First-principles data

spinel Mg2GeO4, point defect N_O
functional: r²SCAN, against HSE06's band edges
donor level below the CBM: 3.48 eV
deepest-level depth for N: 2.10 eV
acceptor level position above Ev: 3.13 eV

CdF2·2H2O(021) (C222_1, #20)
functional: r²SCAN+rVV10
surface energy γ: 0.49 J/m2

TiTaCo3Ga (P3m1, #156)
functional: DFT-r2SCAN
average vacancy-set energy: 1.59 eV

Rb2GeBr4 (P21/m)
functional: DFT-r2SCAN
compression modulus: 11 GPa

Ir2ZnB2 (I4/mmm, #139)
functional: revTPSS
crystallographic density Dx: 14.42 g/cc
total density of states (TDOS) at EF: 0.24 per eV per atom

NiAl2O4 (Pnma, #62)
functional: r²SCAN+U
net spin moment: 0.00 μB per atom

Sm3NiAlO7 (P6_3, #173)
functional: DFT-r2SCAN
remark: 4f moments left out; the magnetic order is undecided
maximum on-site magnetic moment: 1.56 Bohr magnetons
saturation magnetization: 0.15 T
energy by which FM order is favored over the best competing order: 0.0 meV per magnetic atom

half-Heusler TiNiSn
functional: DFT-r2SCAN
compression modulus: 137 GPa
experiment: bulk modulus = 124.9 GPa

Bi2Cr3O12 (C2/c, #15)
functional: DFT-HSE06
computed Eg: 2.60 eV

MgHg2ZnS4 (I-42m, #121)
functional: r²SCAN+rVV10
net spin moment: 0.00 μB per atom

wurtzite MgTe (P6_3mc, #186)
functional: DFT-r2SCAN
r2SCAN-calculated ε_inf: 4.95

Bi6Mg16O25 (C2/m, #12)
functional: r²SCAN+U
net spin moment: 0.00 μB per atom

RbHf4Zr2N7 (R-3m, #166)
functional: a learned potential, on slabs that it relaxed and DFT didn't
relative area of the predominant {hkl} family on the equilibrium crystal shape (ECS), from MLIP-optimized slabs without DFT reoptimization: 63 %
elongation of the Wulff polyhedron based on surface slabs relaxed by a machine-learned force field instead of DFT: 1
Wulff particle sphericity Ψ (surface slabs relaxed by a machine-learning force field, not DFT): 0.65

Ti3Mn3AlSi2 (P-62m)
functional: DFT-r2SCAN
volume: 14.7 Å³ per atom

Ba4P2S (I-42d, #122)
functional: r²SCAN+rVV10
shear modulus of elasticity: 22 GPa
elastic modulus: 55 GPa

KSe4S5 (P-1)
functional: r²SCAN+rVV10
crystallographic density Dx: 2.95 g/cc
cohesive energy per atom: 2.90 eV/atom

AgF3 (C2/c, #15)
functional: DFT-r2SCAN
crystallographic density Dx: 4.80 g/cc
energy above the convex hull of competing phases: 7 meV/atom
cohesive energy per atom: 2.53 eV/atom

Mn3AlC (Pm-3m, #221)
functional: DFT-r2SCAN
compression modulus: 118 GPa

CuMg2InW4O16(010) (P2/c, #13), slab: large
functional: the study of adsorption in HSE06+D4 (starting from r²SCAN's structures)
HSE06-D4 adsorption energy of CO: -0.93 eV

Gd2LuYSi2O10 (P-1)
functional: DFT-r2SCAN
crystallographic density Dx: 6.55 g/cc
energy above the convex hull of competing phases: 5 meV/atom
cohesive energy per atom: 6.99 eV/atom

Ta10C9(11-4) (C2/m, #12)
functional: DFT-r2SCAN
surface energy γ: 2.80 J/m2

Mn2CoAu (P4/nmm, #129)
functional: DFT-r2SCAN
computed Eg: 0.00 eV

βII-Li2MnSiO4
functional: r²SCAN+U
crystallographic density Dx: 3.19 g/cc
energy above the convex hull of competing phases: -29 meV/atom

AlTe3(211) (Ibam, #72)
functional: r²SCAN+D4
remark: perhaps lowered by a distortion
surface energy γ: 0.15 J/m2